Calculated properties

| Formula | Symmetry | System | Theory | Remark | Result | expt. |
|---|---|---|---|---|---|---|
| β-germanium nitride | - | (0001) surface plane, 6.2 Å thin film | PBE | - | ionization potential (IP) 6.15 eV | - |
| beta-GaAlO3 | - | (001) surface plane, 16.8 Å thin film | PBE | - | conduction band minimum below the vacuum level 5.54 eV | - |
| BeZn2S3 | P3m1 | (11-20) surface, 5.5 Å film | HSE06@PBE | - | calculated lowest direct band-gap energy E_dir 3.769 eV | - |
| TaW5 | P2/m | - | optB88-vdW | doubtful: it includes the strain energy of another functional's geometry | heat of formation -0.04 eV per atom | - |
| LiBr (lithium bromide) | I4/mmm | ε_biaxial = +2%, strain plane (001) | B3LYP | - | calculated largest Eg near the Fermi energy 6.453 eV; calculated HOMO-LUMO energy gap ΔEHL 6.453 eV | unstrained LiBr (NaCl structure, Fm-3m): band gap = 7.6 eV |
| Si2GeN4 | P2_1/m | (010) surface plane, 4.4 Å thin film | PET-MAD-S 1.6+D3(BJ) (machine-learned potential) | - | γ_surf 3.04 J/m² | - |
| Sn2GeSi | R3m | (11-20) surface plane, hydrogen-terminated film, 4.3 Å thick | PBEsol | - | ionization potential (IP) 4.91 eV | - |
| tantalum niobium carbide (Ta4NbC5) | C2/m | B_C center (next to 6 Ta), 1/15 substitution | MACE-MPA-0 (machine-learned potential) | - | substitution energy E_sub -0.29 eV | - |
| SiGe5 | I-4m2 | neutral V_Ge center (site 3 of 3), germanium-rich, 30 atoms/cell | PET-OMat-S (machine-learned potential) | - | formation energy 2.89 eV | - |
| indium gallium aluminum antimonide (InGa2Al2Sb5) | R3m | (11-20) surface plane, 8.8 Å thin film | PBEsol | - | conduction band minimum below the vacuum level 4.07 eV | - |
| RhPtO4 | Cmmm | neutral Rh-on-Pt antisite, 24-atom cell, from the pure elements | PBEsol | - | formation energy -1.08 eV | - |
| delta-AuSn | P6_3/mmc | Ge_Sn center, 1/16 substitution | PBEsol | doubtful | D(E) averaged from about 0.4 eV below to about 0.4 eV above EF 0.318 states/eV per atom | - |
| tantalum tungsten sulfide (TaWS4) | - | freestanding sheet | revPBE | - | D(E) averaged from about 0.4 eV below to about 0.4 eV above EF 0.402 states/eV per atom | - |
| B1 lanthanum arsenide | - | (001) surface plane, 6.2 Å thin film | r2SCAN | - | γ_surf 0.62 J/m² | - |
| BiSb3Se3Te3 | Cm | - | r2SCAN+D3(BJ) | - | mean separation ⟨d⟩ between antimony and its 6 closest neighbors 2.990 Å; mean separation ⟨d⟩ between bismuth and its 6 closest neighbors 3.046 Å | - |
| Hf3Se5Te | - | freestanding sheet | PBEsol | - | conduction band minimum below the vacuum level 4.94 eV | - |
| LaO (lanthanum monoxide) | Fm-3m | (110) surface plane, 3.6 Å thin film | PBE | - | work function Φ 3.08 eV | - |
| indium gallium scandium nitride (In3GaSc2N6) | Cm | - | PBEsol | - | mean atomic volume 14.3 Å3/atom | - |
| GeSi3O8 | C2 | neutral V_O center (site 4 of 4), periodic cell with 24 atoms | PBEsol | - | mean outward displacement of first-shell atoms from the defect site -0.304 Å; maximum change in position of a host atom 0.787 Å | - |
| vanadium cobalt silicide (VCoSi) | F-43m | - | PW91 | - | mean atomic volume 13.3 Å3/atom | VCoSi (Pnma): volume = 12.23 Å³/atom (293 K, diffraction) |
| Li2CdGeO4 | Pmn2_1 | - | PBEsol | - | G_Hill 34.95 GPa; modulus of elasticity (Hill average) 91.51 GPa | - |
| WIrO4 | Cmmm | (100) surface, 13.2 Å film | PBE | - | average nearest-neighbor distance 1.957 Å; film thickness (nucleus to nucleus) 12.90 Å; shortest interatomic distance d_min 1.832 Å | - |
| Fe-Ni compound Fe2Ni3 | Immm | (001) surface plane, 12.6 Å thin film | EAM (force field) | - | γ_surf 1.96 J/m² | - |
| indium gallium nitride (In3GaN4) | P-43m | - | GFN1-xTB (tight binding) | - | polycrystalline transverse sound velocity 2.428 km/s; Debye temperature derived from elastic moduli 320.4 K | - |
| hafnium niobium aluminum carbide (HfNbAlC) | P-3m1 | - | PBE | - | D(E) averaged from about 0.4 eV below to about 0.4 eV above EF 0.350 states/eV per atom | - |
| In-Au-Bi compound InAu2Bi | P-6m2 | - | PET-MAD-S 1.6 (machine-learned potential) | - | heat of formation -0.12 eV per atom | - |
| ScNi2 | Fd-3m | Hf substituting for Sc, 1 in 8 | PBEsol | - | substitution energy E_sub 0.09 eV | - |
| MgInAlO4 | R3m | - | PBEsol | - | harmonic average of the effective mass of holes over crystal directions 2.551 mₑ; G_Hill 67.33 GPa; modulus of elasticity (Hill average) 178.1 GPa; second-order elastic constant C11 255.4 GPa; second-order elastic constant C12 132.2 GPa | - |
| δ′-dititanium nitride | - | (001) surface plane, 4.4 Å thin film | BLYP | doubtful: it includes the strain energy of another functional's geometry | γ_surf 1.29 J/m² | - |
| In4P2AsSb | Cm | - | PBEsol | - | cell length a 14.31 Å; cell length b 4.306 Å; unit cell dimension c 7.457 Å; density ρ 5.270 g/cm³; average nearest-neighbor distance 2.592 Å; β (conventional cell) 100.0 deg | - |
| magnesium zinc telluride (MgZn2Te3) | P3m1 | (11-20) surface plane, 8.9 Å thin film | vdW-DF-cx | - | ionization potential (IP) 5.44 eV | - |
| SC16 aluminum arsenide | - | neutral V_As center, periodic cell with 32 atoms | r2SCAN | doubtful | total magnetic moment per cell 1 μ_B | - |